{"compound": "Y3Sc2AlN6", "space_group": "Cm", "method": "SevenNet-0 (machine-learned potential)", "atomic volume [Å3/atom]": 13}
{"compound": "K4CdP2", "space_group": "R-3m", "system": "+1.6% uniaxial strain along [11-20], other dimensions held", "method": "r²SCAN", "remark": "doubtful", "hole effective mass m_h* harmonically averaged over directions [m₀]": 2.316}
{"compound": "alpha-CaF2", "method": "GW (G0W0@PBE)", "calculated lowest direct band-gap energy E_dir [eV]": 10.71, "observed": "smallest direct gap 11.7 eV (fluorite, single crystal, Γ15-Γ1 interband transition, above exciton peak, reflection spectra)"}
{"compound": "ScPt3", "space_group": "Pm-3m, cubic", "system": "cell parameters taken from ScGa3", "method": "GGA-PBE", "calculated energy gap [eV]": 0.0}
{"compound": "YLuSe2F2", "space_group": "R-3m, rhombohedral", "system": "ε_biax = +0.8% in the (0001) plane", "method": "GGA-PBEsol", "atomic volume [Å3/atom]": 20}
{"compound": "tetragonal GeO2", "method": "PBE+D3(BJ)-ATM", "frequency of the lowest Γ-point optical mode (negative values denote imaginary frequencies) [cm⁻¹]": 146.1, "mean clamped-ion dielectric constant": 4.522, "long-wavelength refractive index n_∞ averaged over polarisation directions": 2.127, "observed": "electronic permittivity 4.4 (along c), refractive index 2.05 (tetragonal, rutile)"}
{"compound": "ordered Hf0.5Zr0.5O2", "space_group": "Pban, orthorhombic", "system": "ε_biax = +2% in the (100) plane", "method": "GGA-PBE", "longest Zr bond length in the first coordination shell [Å]": 2.077, "strain perpendicular to the (100) plane [%]": -0.800}
{"compound": "NbMoCo6", "space_group": "P-6m2, hexagonal", "system": "[11-20] axis strained by -3.6%, remaining dimensions unchanged", "method": "GGA-PBE", "spin polarization near the Fermi level [%]": 11.69, "E_strain [meV atom⁻¹]": 22.66, "uniaxial stress (+ tensile, − compressive) [GPa]": -17.48}
{"compound": "NbN", "space_group": "P63/mmc, hexagonal", "system": "cell parameters taken from ZrN", "method": "GGA-PBE", "remark": "doubtful", "average band velocity magnitude at E_F [10⁵ m/s]": 4.490}
{"compound": "ZrTa2Nb3N6", "space_group": "Cm, monoclinic", "system": "uniaxial strain ε = +0.75% along [001]", "method": "GGA-PBEsol", "N(E) within ~0.4 eV of E_F [states/eV per atom]": 0.276, "E_strain [meV atom⁻¹]": 0.926, "uniaxial stress (+ tensile, − compressive) [GPa]": 3.641}
{"compound": "galena (PbS)", "space_group": "Fm-3m, cubic", "system": "P = 3 GPa", "method": "AM05", "remark": "doubtful: the gap is so narrow that the bands may be inverted", "effective mass of electrons [m₀]": 0.12, "observed": "PbS (Fm-3m): electron mass 0.16 m_e (300 K, n-type, 1-17e17 cm-3, apparent Faraday mass assuming spherical energy surfaces, Faraday rotation)"}
{"compound": "K3Cl2Br", "space_group": "P-6m2, hexagonal", "system": "P-6m2 atomic arrangement with 19% mixed pairs", "method": "DFT-LDA", "remark": "doubtful: it includes the strain energy of another functional's geometry", "formation energy from the elements [eV atom⁻¹]": -2.2}
{"compound": "PtSe", "space_group": "F-43m, cubic", "method": "GFN1-xTB (tight binding)", "atomic volume [Å3/atom]": 24}
{"compound": "LaScCu2O4", "space_group": "C2/m", "system": "on the lattice of LaYCu2O4", "method": "GGA-PBE", "calculated lowest direct band-gap energy E_dir [eV]": 2.323}
{"compound": "PbGe2SnTe5", "space_group": "P3m1", "system": "at 0.5 GPa", "method": "vdW-DF", "remark": "doubtful", "N(E) within ~0.2 eV of E_F [states/eV per atom]": 0.445}
{"compound": "AlN", "system": "two-dimensional crystal, -0.8% uniaxial strain along the shortest lattice vector", "method": "PBE0@PBE", "calculated lowest direct band-gap energy E_dir [eV]": 5.580}
{"compound": "trirutile-type MgTa2O6", "method": "PET-MAD-S 1.6 (machine-learned potential)", "atomic volume [Å3/atom]": 11, "observed": "volume 11.38 Å³/atom (diffraction)"}
{"compound": "ordered CsO3I0.5Br0.5", "space_group": "Cm, monoclinic", "system": "ε_biax = -1% in the (001) plane", "method": "revPBE+D3(BJ)", "E_strain [meV atom⁻¹]": 0.418, "half-trace of the in-plane stress tensor (compression negative) [GPa]": -0.353}
{"compound": "Ti3C2Al MAX phase", "method": "GGA-PBE", "atomic volume [Å3/atom]": 13}
{"compound": "Pd4InBi", "space_group": "P-6m2, hexagonal", "system": "P = 8 GPa", "method": "WC", "N(E) within ~0.2 eV of E_F [states/eV per atom]": 0.475}
{"compound": "WC-type VN", "method": "r²SCAN", "remark": "without LO-TO splitting", "top zone-centre optical mode [cm⁻¹]": 601}
{"compound": "RhCo2Ni", "space_group": "P3m1, trigonal", "method": "r²SCAN", "remark": "doubtful: it includes the strain energy of another functional's geometry", "formation energy from the elements [eV atom⁻¹]": 0.0}
{"compound": "HfV2O6", "space_group": "C2, monoclinic", "method": "PET-OMat-S (machine-learned potential)", "remark": "without LO-TO splitting", "top zone-centre optical mode [cm⁻¹]": 948}
{"compound": "ordered Sr0.5Ca0.5HfO3", "space_group": "Cmmm, orthorhombic", "method": "HSE", "calculated energy gap [eV]": 5.3}
{"compound": "ordered Zn0.5Cd0.5O", "space_group": "P4/mmm, tetragonal", "system": "+3.6% (100) biaxial strain, out-of-plane dimension fixed", "method": "DFT-LDA", "frequency of the lowest Γ-point optical mode (negative values denote imaginary frequencies) [cm⁻¹]": -144.0}
{"compound": "ordered Sn0.75Ge0.25S0.5Se1.5", "space_group": "P-3m1, trigonal", "system": "ε_biax = +0.8% in the (0001) plane", "method": "DFT-LDA", "E_strain [meV atom⁻¹]": 0.983, "half-trace of the in-plane stress tensor (compression negative) [GPa]": 0.837}
{"compound": "CrSn2", "space_group": "P6422", "method": "MACE-MPA-0 (machine-learned potential)", "remark": "not the ground state", "shear modulus (VRH average) [GPa]": 11.02, "VRH-averaged elastic modulus E [GPa]": 30.39, "C11 [GPa]": 58.19, "C12 [GPa]": 38.44, "C13 [GPa]": 30.18, "C33 [GPa]": 64.19}
{"compound": "SnSi2O6", "space_group": "C2, monoclinic", "system": "ε_biax = +1.2% in the (100) plane", "method": "GGA-PBEsol", "atomic volume [Å3/atom]": 14}
{"compound": "α-Zr", "method": "revTPSS", "atomic volume [Å3/atom]": 23, "observed": "volume 23.28 Å³/atom (diffraction)"}
{"compound": "Tb5Mn15B4", "space_group": "P4/mmm", "method": "GGA-PBE", "formation energy from the elements [eV atom⁻¹]": 0.1}
{"compound": "Ta2CrC2", "space_group": "R-3m", "system": "no spin", "method": "GGA-PBE", "N(E) within ~0.4 eV of E_F [states/eV per atom]": 0.850}
{"compound": "HfCu", "space_group": "P-6m2, hexagonal", "method": "GGA-PBE", "formation energy from the elements [eV atom⁻¹]": 0.2}